First-principles data

Calculations on Zn<sub>Al</sub><sup>0</sup> (site 2 of 3) in Ta<sub>2</sub>Zn<sub>3</sub>Al<sub>3</sub> (Pmmm) (supercell size: 32 atoms) with r2SCAN meta-GGA yield a density of states N(E) averaged over approximately E<sub>F</sub> ± 0.4 eV of 0.265 states/eV per atom. With HISS, we obtain for a (010) slab of YSeO<sub>3</sub>F (P2<sub>1</sub>/m) (3.5 Å thick film) an electron affinity (EA) of 2.04 eV. With r2SCAN meta-GGA, we obtain for a (010) slab of AuBiO<sub>2</sub> (P2<sub>1</sub>/m) (10.9 Å thick film) an ionization potential of 5.19 eV. Calculations on Sc<sub>8</sub>TeSe<sub>7</sub> (C2/m) with PET-MAD-S 1.6 (machine-learned potential) yield a ΔH<sub>f</sub> of -1.76 eV atom⁻¹. Calculations on V<sub>K</sub><sup>0</sup> in Rb<sub>2</sub>KAt<sub>3</sub> (P-3m1) (supercell size: 24 atoms) with r2SCAN meta-GGA yield a total spin magnetic moment of the cell of 0.998 μ_B and a largest atomic spin magnetic moment of 0.132 μ_B. Calculations on Na<sub>Ta</sub> in wolframite-type gallium tantalate (P2/c) (site fraction 1/8) with r2SCAN meta-GGA yield an a of 4.605 angstrom, a b-axis length of 5.625 angstrom, a lattice constant c of 5.016 angstrom, an average distance from the dopant site to its 6 nearest neighbors of 2.222 angstrom and an atomic volume change ΔΩ/Ω<sub>0</sub> of 2.154 %. Calculations on a (001) slab of Sr<sub>3</sub>Au<sub>2</sub>Sn<sub>2</sub> (C2/m) (15.1 Å thick film) with DFT (PBEsol) yield a work function φ of 3.32 eV. With DFT (PBEsol), we obtain for a (001) slab of gallium vanadate (C2/m) (12.4 Å thick film) a surface formation energy of 0.38 J/m². Calculations on a (11-20) slab of KBaBi (≈12-Å-thick layer) with r2SCAN meta-GGA yield an ionization potential of 2.49 eV. With r2SCAN meta-GGA, we obtain for In<sub>4</sub>Bi<sub>2</sub>SeS (F222) a volume of 27.3 Å3/atom. With r2SCAN meta-GGA, we obtain for a (100) slab of TlAuI<sub>6</sub> (C2/m) (14.7 Å thick film) an ionization potential of 5.98 eV. Calculations on a (11-20) slab of Cd<sub>2</sub>Zn<sub>2</sub>S<sub>3</sub>Te (R3m) (8.1 Å thick film) with WC (remark: doubtful: it includes the strain energy of another functional's geometry) yield a surface formation energy of 0.28 J/m². Calculations on HfTaV<sub>2</sub>Ge<sub>2</sub> (Cmcm) with DFT-LDA yield a density of states N(E) averaged over approximately E<sub>F</sub> ± 0.4 eV of 0.491 states/eV per atom. Calculations on Ti<sub>2</sub>SnS<sub>2</sub>SeTe<sub>3</sub> (P1) with r²SCAN+D3(BJ) yield a ΔH<sub>f</sub> of -0.83 eV atom⁻¹. Experimentally, Sr2InSbO6 (P21/c) has a band gap of 4.2 eV (powder, diffuse reflectance). With HSE06 hybrid DFT, we obtain for Sr<sub>2</sub>InSbO<sub>6</sub> (P2<sub>1</sub>/c) a theoretical maximum bandgap in the neighbourhood of the Fermi energy of 3.557 eV and a theoretical energy gap between occupied and unoccupied states of 3.557 eV. Experimentally, GeO2 (rutile, P42/mnm) has an optical gap of 5.35 eV (direct-allowed transition). Calculations on GeO2 (Pna21) with DFT (PBEsol) yield a theoretical direct gap E<sub>g</sub>,dir of 3.707 eV.